Ti2AlC MAX phase (space group P63/mmc)
functional: r²SCAN
shear modulus: 123.4 GPa
Young's modulus: 289 GPa
measured: shear modulus 118 GPa (polycrystal, ultrasonic speeds of sound), Young's modulus 277.6 GPa (polycrystal, 298 K, resonant ultrasound spectroscopy)

Nb₂VS₄ (space group No. 58)
functional: r²SCAN
shear modulus: 77 GPa
Young's modulus: 184 GPa

NaMnGe (space group P4/nmm)
functional: r²SCAN
shear modulus: 19 GPa
Young's modulus: 48 GPa

manganese metasilicate clinopyroxene
functional: r²SCAN+U
shear modulus: 48 GPa
Young's modulus: 121 GPa

FeAuF₆ (space group No. 155)
functional: r²SCAN+rVV10
shear modulus: 21 GPa
Young's modulus: 56 GPa

CoAlO₃ (space group No. 155)
functional: r²SCAN+U
shear modulus: 169 GPa
Young's modulus: 418 GPa

Fe₅Co₂Al₇ (space group No. 65)
functional: r²SCAN
shear modulus: 98 GPa
Young's modulus: 241 GPa

ZrTiVMn₃ (space group No. 164)
functional: r²SCAN
shear modulus: 66 GPa
Young's modulus: 153 GPa